Simulation summary

At the DFT (PBE) level, CoFe2 (Fmmm) (-1% biaxial strain in the (001) plane) (remark: doubtful) shows an electronic DOS in a window of about ±0.2 eV centered on the Fermi energy of 0.624 states/eV per atom. At the DFT (PBE) level, CdZn4MgO6 (P3m1, #156) (biaxially strained by +1.6% in the (0001) plane, cell otherwise fixed) shows a strain energy of 5.212 meV atom⁻¹ and a mean in-plane normal stress in the tension-positive convention of 3.890 GPa. At the DFT (PBE) level, SnSi9 (R3m, #160) (at the lattice parameters of GeSi9) shows an average nearest-neighbor distance of 2.345 Å and an average of the 4 shortest interatomic distances from the Sn site of 2.502 Å. At the DFT-LDA level, Heusler InAg2Li (uniaxial strain ε = +1% along [111]) shows an electronic DOS in a window of about ±0.2 eV centered on the Fermi energy of 0.281 states/eV per atom and an average Fermi velocity of 12.32 10⁵ m/s. According to DFT (PBEsol), TiTaAl6 (C2/m) (-1% biaxial strain in the (001) plane) has a volume per atom of 15.4 A^3/atom. According to DFT (PBEsol), 27R-silicon carbide (R3m, #160) (+3% equibiaxial strain in (0001)) has a me* of 0.37 m_e. In experiments on unstrained SiC (phase not stated), the electron mass is 0.6 m_e (mean value). According to DFT (PBEsol), HfSiO (P4/nmm, #129) has a lowest zone-center optical phonon frequency (negative if imaginary) of 108.2 cm^-1. According to PET-OMat-S (machine-learned potential), LaZrGa2Pb2 (Amm2) has a volume per atom of 25.8 A^3/atom. According to RPBE, rock-salt titanium carbide (Fm-3m, #225) has a volume per atom of 10.4 A^3/atom. Experiment gives it a volume of 10.13 Å³/atom (diffraction). According to DFT-LDA, B1 hafnium nitride (at a pressure of 20 GPa) has a volume per atom of 10.5 A^3/atom. In experiments on HfN (Fm-3m) at ambient pressure, the volume is 11.53 Å³/atom (diffraction). According to DFT (PBEsol), Ruddlesden-Popper Sr2SnO4 (I4/mmm) (+2% biaxial strain in the (100) plane) has a me* of 0.34 m_e. At the DFT (PBEsol) level, RbPbI2Br (P4/mmm) (at 2 GPa) shows a lowest zone-center optical phonon frequency (negative if imaginary) of -30.44 cm^-1.